Simulation summary

compound, symmetry, functional, calculated band gap E_g [eV], experimental value
PdCl2, C2/c, G0W0 with spin-orbit coupling, 2.48, -
Ta2Fe3Al, P63/mmc, r²SCAN, 0.00, -
LiSr₃OsO₆, "R3̄c, rhombohedral", r2SCAN+rVV10, 1.50, -
LiF, "Fm3̄m, cubic", PBE0, 12.29, band gap = 14.2 eV
tetragonal perovskite PbTiO₃, -, HSE, 3.21, -
MgMn₂P₂, "I4/mmm, tetragonal", r²SCAN, 0.00, -
Ag₃AuTe₂, "P1̄, triclinic", HSE, 0.47, "Ag3AuTe2 (cubic petzite, I4132): band gap = 0.58 eV (powder, 300 K, UV-Vis-NIR diffuse reflectance)"
Rh₄Pt₄B, "I4/mmm, tetragonal", r²SCAN, 0.00, -
Rb₂PdH₄, "P4₂/mnm, tetragonal", GGA-PBE, 3.07, -
Be₃Sc₂S₆, "P2/m, monoclinic", DD-r2SCANH, 2.68, -
EuNbO₄, "I4₁/amd, tetragonal", r²SCAN, 0.66, "EuNbO4 (monoclinic fergusonite, C2/c): band gap = 4.73 eV (powder, UV-vis diffuse reflectance)"
LuNiH3, Cmcm, r²SCAN, 0.00, -